Calculated properties

| compound | space group | case | theory | remark | result | measured |
|---|---|---|---|---|---|---|
| Ba2SrTi3O9 | Pm | - | HSEsol | - | theoretical direct gap Eg,dir 3.847 eV | - |
| MgHgCl4 | - | atomically thin sheet | PBE+D3 | - | CBM depth below vacuum 4.83 eV | - |
| SnGe7Si2 | R3m, no. 160 | - | vdW-DF | doubtful | electronic density of states near the Fermi level (within about 0.2 eV) 0.034 states/eV per atom | - |
| ScSbSe3 | R3m, no. 160 | - | PBEsol | doubtful | CBM effective mass 0.43 mₑ | - |
| CuBiPCl | P3m1, no. 156 | - | PET-MAD-S 1.6+D3(BJ) (machine-learned potential) | - | bulk modulus B 34 GPa | - |
| titanium dioxide-II | - | +1.6% uniaxial deformation along [001] | GFN1-xTB (tight binding) | - | cell volume per atom 9.2 Å³ per atom | unstrained TiO2 (P42/mnm): volume 10.41 Å³/atom (diffraction) |
| LaAgTa2O7 | I-4m2, no. 119 | -2% uniaxial deformation along [110] | PET-MAD-S 1.6 (machine-learned potential) | - | cell volume per atom 14.6 Å³ per atom | - |
| AlB5N3As3 | Cm | - | PBEsol | - | theoretical band gap Eg 0.00 eV | - |